DFT results

Formula	Symmetry	System	Functional	Remark	Result	measured
GeSi2O6	C2/c	-	HSE	-	net magnetic moment 0.00 μB/atom	-
Sr4Ga6O14(11-23) surface	R3m	-	r²SCAN	perhaps lowered by a distortion	surface energy 1.11 J/m2	-
ordered SrTe0.4S0.6	R-3m	compare: mixture	RPBE against the same mixture relaxed again	-	energy in RPBE above the mixture of its competing phases 38 meV per atom	-
wollastonite-2M (CaSiO3)	-	-	r²SCAN	-	formation energy -3.28 eV/atom	CaSiO3 (P-1): formation enthalpy = -3.389 eV/atom (298 K, Kubaschewski's thermochemical tables)
Si4BC4P	R3m	-	r²SCAN	-	density 3.14 g/cm³; energy above competing phases 59 meV/atom; cohesive energy 6.14 eV/atom	-
ReTaSi4	P6422	-	r²SCAN	-	net magnetic moment 0.00 μB/atom	-
WO3	Pnma	-	r2SCAN+U	-	volume 12.9 Å³/atom	WO3 (P21/c): volume = 13.22 Å³/atom (diffraction)
NaCa3MnMo3O16	P-4	-	HSE	-	theoretical band gap 2.26 eV	-